## LiNbO3-type ZnSnO3 in R3c, -2% uniaxial strain along [11-20]
PBE0@PBE results
calculated band-gap energy: 3.80 eV
expt.: unstrained ZnSnO3 (R3c): band gap = 3.4 eV

## HfSeTe in P2/m, no. 10, uniaxially strained by -2.4% along [100]
PBE0 results
calculated band-gap energy: 0.00 eV

## ordered CuCl₀.₆Br₀.₄ in Immm, no. 71
PBE results
remark: doubtful: the gap is so narrow that the bands may be crossed or inverted
calculated band-gap energy: 0.13 eV

## TiSiC₂ in P6₃mc, no. 186, +1% (0001) biaxial strain
HSE06 results
calculated band-gap energy: 1.88 eV

## ordered W₀.₇₅Mo₀.₂₅Se₂ in Pmm2, no. 25, uniaxially strained by +1.6% along [100]
LDA results
calculated band-gap energy: 0.90 eV

## Ag5PS4I2 in Amm2, +1% biaxial strain in the (001) plane
PBEsol results
calculated band-gap energy: 0.88 eV

## PtNi₅ in P3̄m1, no. 164
PBEsol results
calculated band-gap energy: 0.00 eV

## InAlO₃ in R32, no. 155, +2% (101̄0) biaxial strain
PBEsol results
calculated band-gap energy: 2.33 eV

## InGaAlP3 in Cm, at 1 GPa
HSE06@PBE results
calculated band-gap energy: 2.22 eV

## NbMoV₂Se₈ in Pmmm, no. 47
PBE results
calculated band-gap energy: 0.00 eV

## wurtzite InP
HSE06 results
calculated band-gap energy: 1.56 eV
expt.: InP (P63mc): band gap = 1.42 eV (nanostructure, 300 K, photoluminescence)

## SnPbSSe in Pmc21
HSE03 results
calculated band-gap energy: 0.92 eV

## CuPt-ordered InGaP2 in R3m, +0.5% uniaxial strain along [0001]
PBEsol results
calculated band-gap energy: 0.64 eV
expt.: unstrained Ga0.5In0.5P (CuPt-ordered, R3m): band gap = 1.85 eV (298 K, ordered alloy, smallest gap observed)

## Cu₂InAlS₄ in P3̄m1, no. 164
HSE06 results
calculated band-gap energy: 2.24 eV

## HfZrW2P4 in Pmm2, -1.5% biaxial strain in the (010) plane
r2SCAN results
calculated band-gap energy: 0.00 eV

## Mo6TlTe8 in R-3, on the lattice of Mo6TlSe8
PBE results
calculated band-gap energy: 0.00 eV

## double perovskite Ca₂TiSiO₆, uniaxial strain ∥ [001]: +2.4%, transverse dimensions constant
PBE results
calculated band-gap energy: 2.28 eV

## SnZr₂O₆ in C2, no. 5
r2SCAN results
calculated band-gap energy: 4.35 eV

## Si₃N₂P₂ in P2₁/m, no. 11
r2SCAN+rVV10 results
remark: doubtful: the gap is so narrow that the bands may be crossed or inverted
calculated band-gap energy: 0.11 eV

## Re₂AgZn in P4/mmm, no. 123
r2SCAN+rVV10 results
calculated band-gap energy: 0.00 eV

## Cu2PbNP in P4/mmm, at 2 GPa
WC results
calculated band-gap energy: 0.00 eV

## WPN₃ in Amm2, no. 38, +2% (010) biaxial strain
PBEsol results
calculated band-gap energy: 0.00 eV

## Ba₂ZrTiO₆ in Fm3̄m, no. 225
mBJ results
calculated band-gap energy: 3.41 eV
expt.: Ba2ZrTiO6 (alloy, Pm-3m): band gap = 3.3 eV (diffuse reflectance)

## delafossite AgTaN2 in R-3m
r2SCAN results
calculated band-gap energy: 1.16 eV